DFT results

compound; symmetry; system; functional; remark; result; expt.
monoclinic Nb2SnO6; C2/c; -; r²SCAN; -; formation energy -2.60 eV/atom; -
α-GeSe; Pnma; -; r²SCAN-L; -; volume 24.7 Å³/atom; volume 22.91 Å³/atom (diffraction)
beta-Cs2SO4; -; -; HSEsol; -; highest phonon at Γ with LO-TO splitting 1198 cm⁻¹; -
sigma-AlTa2; -; -; revTPSS; -; formation energy -0.25 eV/atom; formation enthalpy -34.2 kJ/mol (298 K, Knudsen effusion mass spectrometry)
rock-salt YN; Fm-3m; on the r2SCAN structure; HSE06 with spin-orbit coupling; -; calculated least direct gap 1.51 eV; smallest direct gap 1.45 eV (powder, optical absorption edge)
3R-InCuO2; -; -; PBE+D3; -; formation energy -1.11 eV/atom; -
monoclinic Bi4CsTe6; C2/m; -; r²SCAN0; -; calculated band gap 1.48 eV; band gap 0.1 eV (approximate value)
monoclinic NiPS3; C2/m; -; MS2; -; volume 19.8 Å³/atom; -
trigonal Zn2EuP2; P-3m1; -; vdW-DF3-opt2; -; net magnetic moment 1.40 μB/atom; saturation moment per atom 1.4 μB (trigonal anti-La2O3 (CaAl2Si2) type, single crystal, in a saturating field, magnetisation versus field)
tetragonal Co2B; I4/mcm; -; vdW-DF-cx; -; spin moment of Co 0.99 μB; ordered moment 0.764 μB (for Co, saturation magnetization)
cubic YB6; Pm-3m; -; vdW-DF-cx; -; bulk modulus 174 GPa; bulk modulus 165.9 GPa (cubic CaB6-type, 300 K, synchrotron X-ray diffraction in diamond anvil cell)
orthorhombic SiS2; -; -; rev-vdW-DF2; -; calculated band gap 2.56 eV; -
cubic Mn4Be3Si3O12S; P-43n; -; r²SCAN+D4; -; volume 12.1 Å³/atom; volume 12.14 Å³/atom (diffraction)
hexagonal WC; P-6m2; -; SCAN; -; "isotropic shear modulus 294 GPa; isotropic Young's modulus 715 GPa; isotropic Poisson's ratio 0.213; elastic constant C11 740 GPa; elastic constant C12 256 GPa; elastic constant C13 189 GPa"; shear modulus 270 GPa (ceramic, typical value), Young's modulus 710 GPa, Poisson's ratio 0.23 (α-WC), C11 720 GPa (single crystal, ultrasonic pulse-echo), C12 254 GPa (single crystal), C13 267 GPa (single crystal)
cubic InHfPd2; Fm-3m; -; PBE+D3; -; lattice constant a 6.525 Å; a = 6.534 Å (polycrystal, powder X-ray diffraction)
orthorhombic VPbO3Cl; Pnma; -; PBEsol; -; "lattice constant a 10.088 Å; lattice constant b 5.246 Å; lattice constant c 7.112 Å"; a = 10.022, b = 5.288, c = 7.171 Å (single crystal, 153 K, single-crystal X-ray diffraction, on the paper's own axes)
zinc-blende AlN; -; -; LDA; -; lattice constant a 4.342 Å; a = 4.38 Å (zincblende)
TlBiTe2; R-3m; -; PBEsol; -; "lattice constant a 4.500 Å; lattice constant c 23.100 Å"; a = 4.526, c = 23.12 Å (X-ray diffraction)
monoclinic VAg3O4; C2/c; -; PBE+D3; -; formation energy -1.07 eV/atom; -
MgCu2-type Al2Gd; -; -; r²SCANh; -; formation energy -0.57 eV/atom; -
Ca3Cr2Si3O12; Ia-3d; -; PBE+U; -; volume 11.2 Å³/atom; volume 10.79 Å³/atom (diffraction)
Nb2SnC MAX phase; P63/mmc; -; rev-vdW-DF2; -; bulk modulus 168 GPa; bulk modulus 180 GPa (MAX phase)
rhombohedral MnPSe3; R-3; -; vdW-DF3-opt2; -; "lattice constant a 6.335 Å; lattice constant c 19.611 Å"; a = 6.38, c = 20.023 Å (295 K, powder X-ray diffraction)
α-Cr; -; -; MS2; in its own antiferromagnetic order; net magnetic moment 0.00 μB/atom; -
zinc-blende CdS; -; -; revTPSS; -; calculated least direct gap 1.20 eV; band gap 2.4 eV (sphalerite)
Sr-åkermanite (Sr2MgSi2O7); P-421m; -; HSE06+D3; -; calculated band gap 6.47 eV; optical gap 7.29 eV (powder, 10 K, host exciton peak in synchrotron VUV excitation spectrum)
cubic ZrCaO3; -; -; PBE+D3; -; lattice constant a 4.114 Å; a = 4.02 Å (diffraction)
α-NaFeO2-type BiKSe2; -; -; RPBE; -; formation energy -0.75 eV/atom; -
tetragonal Cs5P5Se12; P-4; -; PBE0; -; formation energy -0.71 eV/atom; -
Ca12Al14O33; I-4; -; PBE; without LO-TO splitting; highest zone-center phonon frequency 891 cm-1; -
monoclinic LiN3; C2/m; -; rev-vdW-DF2; -; "elastic constant C33 145 GPa; elastic constant C44 2.3 GPa; elastic constant C66 21.3 GPa"; -
C15 Co2Nb; Fd-3m; -; BEEF-vdW, with its ensemble's spread; -; formation energy -0.10 eV/atom; formation enthalpy -13.7 kcal/mol (298 K)